First-principles data

[r2SCAN] CsTlHfF6 (cesium thallium hafnium fluoride) [P312]: wavenumber of the lowest-lying optical phonon at the Brillouin zone centre (negative if imaginary) = -33.76 cm⁻¹, mean high-frequency relative permittivity = 2.121, polarization-averaged long-wavelength refractive index = 1.456, Δn (ne − no) = -0.075
[r2SCAN] Mg5SSe4 [Immm], at p = 6 GPa: wavenumber of the lowest-lying optical phonon at the Brillouin zone centre (negative if imaginary) = 102.4 cm⁻¹, lattice thermal conductivity (κxx + κyy + κzz)/3 at 300 K = 11.89 W m-1 K-1, average lattice thermal conductivity of the isotopically pure crystal at 300 K = 12.24 W m-1 K-1
[HSE06] Rb4HClBr2 [P2/m], -3% [001] uniaxial strain: longest Cl bond length in the first coordination shell = 3.306 Å, mean transverse strain ε_trans = 0.931 %
[r2SCAN] TaSnAsO6 [P312]: CBM effective mass = 0.86 mₑ
[HSE06] BiMoN3 (bismuth molybdenum nitride) [Cmcm], biaxial ε∥ = -2%, (001) plane: lattice parameter a = 3.434 Å, length of lattice vector b = 13.19 Å, length of lattice vector c = 6.205 Å, mass per unit volume = 8.200 g/cc, mean distance to the closest neighbouring atom = 1.912 Å, min. Mo–1NN distance = 1.791 Å
[WC] SrCd3O4 (strontium cadmium oxide) [Pm-3m]: calculated VBM–CBM gap = 0.0 eV
[PBEsol+D3(BJ)] Li2O (lithium oxide) [P42/mnm], -0.75% [100] uniaxial strain: cell volume per atom = 9 Å^3/atom; vs experiment: unstrained Li2O (Fm-3m): volume = 8.22 Å³/atom (diffraction)
[HISS+SOC] In2Ga5AlP8 [P3m1]: calculated VBM–CBM gap = 1.8 eV
[optB88-vdW] Sb2Se3 [P-1]: calculated VBM–CBM gap = 0.9 eV; vs experiment: Sb2Se3 (orthorhombic, Pnma): band gap = 1.2 eV
[HSE06] WVC2 (tungsten vanadium carbide) [P31m] (remark: without LO-TO splitting): top zone-centre optical mode = 803 cm⁻¹
[HSE06] TaNb2Ga intermetallic [P4/mmm]: wavenumber of the lowest-lying optical phonon at the Brillouin zone centre (negative if imaginary) = 152.0 cm⁻¹
[HSE06] Au3Sn4 intermetallic [C2/m]: calculated VBM–CBM gap = 0.0 eV
[M06-SX] Sc2Ru3Ni intermetallic [R-3m]: calculated VBM–CBM gap = 0.0 eV
[HSE06] NbCu2 intermetallic [Immm], in the NbPd2 lattice: wavenumber of the lowest-lying optical phonon at the Brillouin zone centre (negative if imaginary) = 120.7 cm⁻¹
[PET-OMat-S (machine-learned potential)] Li3NbO4 [I-42m]: bulk elastic modulus = 59 GPa
[PBEsol] LaBa2SbO6 [R-3]: total (electronic + ionic) dielectric constant = 24; vs experiment: static permittivity = 15.8 (polycrystal, resonant modes of a filled microwave cavity)